Calculated properties

Task: estimate the DFT-HSE06 result for a neutral Cu vacancy (V_{Cu}) (5-fold site) in tetragonal Ba₂MgCu₃As₄ (#115) (relative to the pure elements, supercell of 30 atoms) (remark: doubtful: it includes the strain energy of another functional's geometry).
Answer: defect formation energy 0.88 eV

Task: estimate the DFT-r2SCAN result for Ga substituting for In (next to 2 In, 6 La and 4 Rh) in La2Rh2In3 (C2/m) (8.33% Ga).
Answer: mean density of states in a window of roughly ±0.4 eV centred on E_F 0.605 states/eV per atom

Q: What does DFT (LDA) give for rhombohedral NaAgF₂ (#166) (remark: doubtful)?
A: The m_h* (harmonic average over directions) is 1.343 m0.

Q: What does r²SCAN-L give for neutral interstitial Zr (Zrᵢ) in trigonal ordered Hf₀.₅Zr₀.₅C (#164) (relative to the pure elements, supercell of 36 atoms) (remark: doubtful: it includes the strain energy of another functional's geometry)?
A: The defect formation energy is 9.33 eV.

Task: estimate the PBEsol+D3(BJ) result for stibnite (antimony trisulfide) (remark: doubtful: it includes the strain energy of another functional's geometry).
Answer: E_f -0.44 eV atom⁻¹
When Sb2S3 (Pnma) is measured, the formation enthalpy is -129.7 kJ/mol (powder, 298 K, direct synthesis calorimetry).

Task: estimate the DFT (LDA) result for orthorhombic Ti₅W (#65).
Answer: mean density of states in a window of roughly ±0.4 eV centred on E_F 1.508 states/eV per atom

Q: What does MS-B86bl give for V2AlN (P63/mmc)?
A: The mean density of states in a window of roughly ±0.4 eV centred on E_F is 0.707 states/eV per atom.

Q: What does HISS give for a Sn substitutional on Ge (Sn_{Ge}) in tetragonal LaPd₄Ge₂ (#136) (substituted fraction x = 1/8)?
A: The mean density of states in a window of roughly ±0.4 eV centred on E_F is 0.405 states/eV per atom.

Task: estimate the PBEsol+DMFT result for Al substituting for Ge (site 2 of 3) in SmMn6Ge6 (P6/mmm) (1 in 18).
Answer: max. long-lived d moment (PM state) 1.781 μ_B and highest instantaneous on-site magnetic moment of the d electrons 2.545 μ_B

Q: What does HISS give for tetragonal Hf₄MoPd (#123)?
A: The mean density of states in a window of roughly ±0.4 eV centred on E_F is 0.969 states/eV per atom.

Task: estimate the MACE-MPA-0 (machine-learned potential) result for orthorhombic Cs₈AgAuBr₆ (#71).
Answer: transverse sound velocity v_t of the polycrystalline aggregate 0.963 km/s and Θ_D (elastic) 86.75 K

Task: estimate the DFT-HSE06 result for trigonal CuGaGe₃ (#152) (remark: doubtful: it includes the strain energy of another functional's geometry).
Answer: E_f 0.22 eV atom⁻¹

Task: estimate the DFT-r2SCAN result for the (100) surface of SrMg2Sn2 (P4/nmm) (9.5 Å film).
Answer: mean density of states in a window of roughly ±0.2 eV centred on E_F 0.203 states/eV per atom

Task: estimate the DFT-HSE06 result for a Ti substitutional on Bi (Ti_{Bi}) in mullite-type Bi₂Al₄O₉ (substituted fraction x = 1/4).
Answer: ΔE_sub -3.49 eV

Task: estimate the r²SCAN+D3(BJ) result for an ultrathin sheet of monoclinic ordered Hf₀.₅Ti₀.₅S₂ (#12) (3-layer slab).
Answer: cleavage energy E_cl 0.39 J/m2

Q: What does DFT-HSE06 give for neutral Nb on the Ta site (Nb_{Ta}) in monoclinic TaNb₄Si₃ (#15) (relative to the pure elements, supercell of 32 atoms) (remark: doubtful: it includes the strain energy of another functional's geometry)?
A: The defect formation energy is -0.13 eV.

Task: estimate the r²SCAN+D3(BJ) result for orthorhombic Cs₂CaClI₃ (#71).
Answer: m_e* 0.36 m0

Q: What does DFT-HSE06 give for the (001) surface of Ta2Mo3 (P4/mmm) (8.0 Å film)?
A: The calculated band gap is 0.00 eV.

Task: estimate the r²SCAN+SOC result for the (11-20) surface of YCuSi (P-6m2) (16.3 Å film).
Answer: mean density of states in a window of roughly ±0.2 eV centred on E_F 0.524 states/eV per atom

Task: estimate the EV93 result for a (100)-oriented surface of tetragonal K₂CdSiTe₄ (#121) (thickness t = 4.2 Å).
Answer: ionization potential 4.83 eV

Task: estimate the SCAN+rVV10 result for an ultrathin sheet of tetragonal Hf₂NbTe₂ (#139) (2-layer slab).
Answer: workfunction 4.03 eV

Q: What does SevenNet-l3i5 (machine-learned potential) give for a neutral Rh-on-Mo antisite (site 3 of 3) in Mo3Rh5 (Amm2) (32-atom cell, Rh-rich)?
A: The defect formation energy is -0.31 eV.

Task: estimate the DFT-r2SCAN result for In2Ga2AsSb3 (Amm2).
Answer: a-axis lattice constant 4.394 angstrom, lattice parameter b 8.822 angstrom and lattice parameter c 12.52 angstrom

Q: What does DFT-PBEsol give for a (010)-oriented surface of monoclinic Bi₂InO₄F (#12) (thickness t = 3.4 Å)?
A: The electron affinity is 3.23 eV.

Q: What does mBEEF give for a Ta substitutional on Ti (Ta_{Ti}) in A15 Ti₃Ir (substituted fraction x = 1/24)?
A: The mean density of states in a window of roughly ±0.4 eV centred on E_F is 1.240 states/eV per atom.

Q: What does DFT-PBEsol give for RuCoCu4Au3 (Imm2)?
A: The E_f is 0.18 eV atom⁻¹.

Q: What does DFT-PBEsol give for the (010) surface of PdGa3Sn (P21/m) (7.8 Å film)?
A: The mean density of states in a window of roughly ±0.2 eV centred on E_F is 0.303 states/eV per atom.

Task: estimate the PBEsol+DMFT result for a Cl substitutional on O (Cl_{O}) in cubic niobium monoxide (#221) (substituted fraction x = 1/12).
Answer: max. long-lived d moment (PM state) 0.198 μ_B and highest instantaneous on-site magnetic moment of the d electrons 1.632 μ_B

Task: estimate the DFT-r2SCAN result for neutral La on the Mg site (La_{Mg}) in trigonal Mg₃La₃PdAu₂ (#157) (54 atoms per supercell).
Answer: mean density of states in a window of roughly ±0.4 eV centred on E_F 0.816 states/eV per atom

Q: What does DFT-HSE06 give for triclinic InGaTe₃ (#1)?
A: The calculated widest DOS gap near the Fermi level E_F is 1.047 eV and the calculated HOMO-LUMO energy gap ΔE_HL is 1.047 eV.

Q: What does DFT-r2SCAN give for a Zn substitutional on Cu (Zn_{Cu}) in tetragonal cuprous aluminum tetrachloride (#82) (dopant: Zn, 20%)?
A: The net spin magnetisation per cell is 1 μ_B and the maximum spin magnetic moment on a single atom is 0.444 μ_B.

Q: What does rVV10 give for a Co substitutional on Ti (Co_{Ti}) in monoclinic titanium trisulfide (#11) (dopant: Co, 25%)?
A: The calculated HOMO-LUMO energy gap ΔE_HL is 0.090 eV.